With DFT-HSE06, we obtain for a rutile O$_2$Ti(001) slab in P4$_2$/mnm (7.4 Å slab) a computed smallest direct gap of 3.201 eV. In experiments on bulk O2Ti (rutile, P42/mnm), the smallest direct gap is 3.2 eV.
Calculations on rutile O$_2$Sn with DFT-HSE06 yield a computed smallest direct gap of 2.762 eV. When it is measured, the band gap is 3.6 eV (bulk).
Calculations on a sheet of GaTeCl in Pnnm (3 layers) with PBE+D4 yield a computed smallest direct gap of 2.203 eV.
With PBEsol+SOC, we obtain for a (111) surface slab of rubidium sulfide (Rb$_2$S) (approx. thickness 9 Å, Cs instead of the outermost Rb) a computed smallest direct gap of 1.833 eV.
With DFT-r2SCAN, we obtain for the (11-20) surface of ScZn2Te3H in P-6m2 (3.9 Å film) a computed smallest direct gap of 1.107 eV.
Calculations on the (11$\bar{2}$0) surface plane of indium gallium arsenide (InGaAs$_2$) in P3m1 (4.1 Å slab) with DFT-PBEsol yield a computed smallest direct gap of 1.680 eV. Measurements on bulk Ga0.5In0.5As (alloy, F-43m) find a band gap of 0.75 eV.
Calculations on the (001) surface of MgO in Fm-3m (12.5 Å film) with HSE06@PBE yield a computed smallest direct gap of 5.256 eV. Measurements on bulk MgO (Fm-3m) find a band gap of 8.0 eV (probably optical gap).
With DFT-HSE06, we obtain for the (010) surface of Li2AgCl3 in Immm (7.9 Å film) a computed smallest direct gap of 4.710 eV.
Calculations on a vacancy-ordered double perovskite Br$_6$Rb$_2$Sn(111) slab in Fm$\bar{3}$m (12.3 Å slab) with HSE06@PBE yield a computed smallest direct gap of 2.568 eV.
With HSE06@PBE, we obtain for a rock-salt MgS(001) slab (15.5 Å slab) a computed smallest direct gap of 4.178 eV.
Calculations on a SeTe$_2$Zn$_3$(11$\bar{2}$0) slab in P3m1 (4.3 Å slab) with PBEsol+D3 yield a computed smallest direct gap of 2.674 eV.
With HSE06@PBE, we obtain for a nanosheet of In$_4$SSe$_2$Te in Cm (layer count 2) a computed smallest direct gap of 1.669 eV.
With HSE06@PBE, we obtain for the (100) surface of KMgBi in P4/nmm (7.3 Å film) a computed smallest direct gap of 0.844 eV. Measurements on bulk KMgBi (P4/nmm) find a band gap of 0.02 eV (single crystal, 5.2 K, scanning tunnelling spectroscopy).
Calculations on skippenite (Bi2Se2Te) in R-3m with HSE06@PBE yield a computed smallest direct gap of 0.947 eV. As measured, Bi2Se2Te (alloy, R-3m) has a band gap of 0.25 eV (ARPES at 10-80 K).
With DFT-PBEsol, we obtain for the (110) surface plane of barium tungsten oxide (BaWO$_4$) in I4$_1$/amd (5.7 Å slab) a computed smallest direct gap of 4.661 eV.
Calculations on a GeSi$_3$(110) slab in Cmcm (12.7 Å film with H-terminated surfaces) with DFT-r2SCAN yield a computed smallest direct gap of 1.208 eV.